CeBiHf6Si8O32 (space group I-4) by r2SCAN (remark: the magnetic order is undecided) → largest atomic moment 0.08 μB, magnetisation 0.01 T, lead of parallel spins over the best other order 1 meV per magnetic atom
LaSe2 (space group P21/c, #14) by r2SCAN → net magnetic moment 0.00 μB/atom
AlNi18Fe4B6 (space group Imm2, #44) by r2SCAN → density 8.07 g/cm³, energy above competing phases 42 meV/atom, cohesive energy 5.18 eV/atom, states at Fermi level 0.67 per eV per atom
Bi15RuPr32Sb15Te (space group Pm-3m, #221) by r²SCAN+rVV10 → bulk modulus 58 GPa
ZrIr2SnSb2 (space group P-4m2), (001) surface by RPBE → adsorption energy of H by RPBE -0.30 eV
WLaN3 (space group C2/c, #15) by LDA → computed band gap 2.33 eV; vs expt.: WLaN3 (R3c): band gap = 1.2 eV (powder)
AgYCa2AsBr5 (space group P-3m1, #164) by r²SCAN+rVV10 → net magnetic moment 0.00 μB/atom
InScAu2O4 (space group R-3m, #166), (10-14) surface plane by r²SCAN+rVV10 → ionization energy 5.14 eV